Calculated properties

Q: What does r²SCAN give for intermetallic Tc$_3$Ir in P6$_3$/mmc, #194?
A: The principal EFG component V$_{zz}$ at the Ir site is -5.83 ×10²¹ V/m² and the EFG asymmetry parameter η at the Ir site is 0.00.

Task: estimate the r²SCAN result for the gold indium germanide Au$_6$InGe$_2$ in C2/m, #12.
Answer: EFG asymmetry parameter η at the Ge site 0.03

Task: estimate the r²SCAN result for the 193Ir Mössbauer spectrum of Nb2Mn3Ir in P63/mmc.
Answer: ΔE$_Q$(Ir) -1.02 mm/s, principal EFG component V$_{zz}$ at the Ir site -6.62 ×10²¹ V/m² and EFG asymmetry parameter η at the Ir site 0.07

Q: What does r2SCAN with HSE06 band edges give for Ta on Hf's site in monoclinic HfO2 in P21/c (in the growth that favours it most)?
A: The defect formation energy at the valence band maximum (q = +1) is -3.82 eV, the defect formation energy at the valence band maximum (q = 0) is 0.73 eV, the defect formation energy at the valence band maximum (q = -1) is 5.75 eV, the defect formation energy at the valence band maximum (q = -2) is 11.42 eV and the defect formation energy at the valence band maximum (q = -3) is 17.29 eV.

Q: What does r2SCAN + SOC give for YTe2 in P4/nmm (remark: The undoped crystal's own electrons and holes change the coefficient by 10 μV/K or more up to 10²⁰ per cm³ at 300 K, up to 10²¹ at 600 K and up to 10²¹ at 900 K, and the second set's often at heavier doping and lower temperature too. Those values hang on the overlap, and on giving electrons and holes the same relaxation time. r2SCAN can close a real gap)?
A: The S$_a$ (undoped, 600 K) is 2 μV/K.

Task: estimate the r2SCAN with HSE06 band edges result for a Mo dopant on a vanadium site in gallium vanadium oxide GaVO$_4$ in C2/m, #12 (under the most favorable growth conditions for the defect) (remark: further charges may be stable).
Answer: defect formation energy with E$_F$ halfway between the VBM and CBM -0.68 eV

Task: estimate the r2SCAN + SOC result for the nickel selenide NiSe in R3m, #160.
Answer: orbital moment per Ni atom (M ∥ c) 0.029 μ_B and orbital moment per Ni atom (M ∥ a) 0.037 μ_B

Q: What does GW (G0W0@r2SCAN) give for BaCu2Se2 in I4/mmm?
A: The theoretical smallest direct gap is 1.40 eV, the theoretical fundamental gap including spin–orbit effects is 1.34 eV and the theoretical lowest direct energy gap with spin–orbit effects is 1.34 eV.
Measurements on BaCu2Se2 (Pnma) find a band gap of 1.63 eV (diffuse reflectance). Measurements on BaCu2Se2 (Pnma) find an optical gap of 1.8 eV (roughly, at room temperature, by optical transmission and diffuse reflectance, on a polycrystal).

Q: What does r2SCAN+rVV10 with HSE06 band edges give for tetragonal CuAlSe$_2$(101)/chalcopyrite MgGeP$_2$(101), lattice match 2 (remark: this method missed its lab check)?
A: The valence band offset E$_v$(film) − E$_v$(substrate) is -0.05 eV and the conduction band offset E$_c$(film) − E$_c$(substrate) is 0.18 eV.

Task: estimate the r2SCAN + SOC result for PdSiSe3 in C2/m (remark: The undoped crystal's own electrons and holes change the coefficient by 10 μV/K or more up to 10¹⁸ per cm³ at 900 K, and the second set's often at heavier doping and lower temperature too. Those values hang on the gap, and on giving electrons and holes the same relaxation time. r2SCAN usually makes a gap too narrow).
Answer: Seebeck coefficient α without doping (third most conductive axis, T = 600 K) 114 μV/K and Seebeck coefficient α without doping (third most conductive axis, T = 900 K) 129 μV/K

Q: What does r2SCAN+rVV10 give for the calcium fluoride CaF in P4/nmm, #129?
A: The average net Bader charge per Ca atom is 0.89 e.

Q: What does HSE give for a native Sc interstitial in Sc$_2$GeSe$_4$ in Fd$\bar{3}$m, #227?
A: The (+3/+2) thermodynamic transition level above the valence band edge is 0.33 eV and the (+3/+2) thermodynamic transition level below the conduction band edge is 0.92 eV.

Task: estimate the r2SCAN + SOC result for intermetallic Sc$_4$Co$_2$In$_5$ in P2/m, #10.
Answer: magnetic anisotropy energy density 0.038 MJ/m³ and magnetic anisotropy ΔE 0.027 meV per magnetic atom

Task: estimate the r²SCAN result for the manganese zirconium titanium sulfide MnZr$_2$TiS$_6$ in R3, #146.
Answer: elastic stiffness C15 2.6 GPa

Q: What does r2SCAN + SOC give for MnTeSe$_4$ in C2/m, #12?
A: The dimensionless magnetic hardness (κ) is 3.62.

Task: estimate the r2SCAN + SOC result for Ta2MnCoIr2Zn2 in P-4m2.
Answer: orbital moment per Mn atom (M ∥ c) 0.020 μ_B, orbital moment per Ta atom (M ∥ a) -0.024 μ_B and orbital moment per Mn atom (M ∥ a) 0.024 μ_B

Q: What does r2SCAN + SOC give for intermetallic Fe$_3$AuAl$_4$ in P4/mmm, #123?
A: The magnetic anisotropy energy density is -1.00 MJ/m³ and the magnetic anisotropy ΔE is -0.22 meV per magnetic atom.

Q: What does r²SCAN give for Li3AgNp2Se6 in C2/m?
A: The theoretical energy gap is 0.69 eV.

Q: What does r2SCAN+rVV10 with HSE06 band edges give for trigonal CaZn$_2$As$_2$(0001)/rhombohedral Ge$_4$As$_2$Te$_7$(0001)?
A: The valence band offset E$_v$(film) − E$_v$(substrate) is 0.30 eV and the conduction band offset E$_c$(film) − E$_c$(substrate) is 1.39 eV.

Task: estimate the r2SCAN with HSE06 band edges result for an Al dopant on a Ge site in cubic pyrochlore Y$_2$Ge$_2$O$_7$ (under the most favorable growth conditions for the defect) (remark: further charges may be stable).
Answer: defect formation energy with E$_F$ halfway between the VBM and CBM 0.14 eV

Task: estimate the r²SCAN result for the cesium mercury hydride Cs$_3$HgH$_5$ in I4/mcm, #140.
Answer: principal EFG component V$_{zz}$ at the Hg site -4.03 ×10²¹ V/m², EFG asymmetry parameter η at the Hg site 0.00, size of the Hg NMR quadrupolar coupling C$_Q$ 37.7 MHz and maximum mercury nuclear quadrupole resonance (NQR) frequency 18.8 MHz

Task: estimate the r²SCAN result for the Ti$_3$Cu$_4$/AlGaSb$_2$(001) interface.
Answer: specific interfacial energy 0.41 J m-2

Q: What does HSE06 + SOC give for hole carriers in Sb$_2$O$_5$ in C2/c, #15?
A: The thermopower S with 1e+18 carriers/cm³ at room temperature is 697 μV/K, the thermopower S with 1e+19 carriers/cm³ at room temperature is 499 μV/K, the thermopower S with 1e+20 carriers/cm³ at room temperature is 306 μV/K and the thermopower S with 1e+21 carriers/cm³ at room temperature is 148 μV/K.

Q: What does HSE give for a random alloy of Ga0.75Fe0.25N in F-43m?
A: The theoretical energy gap is 2.79 eV.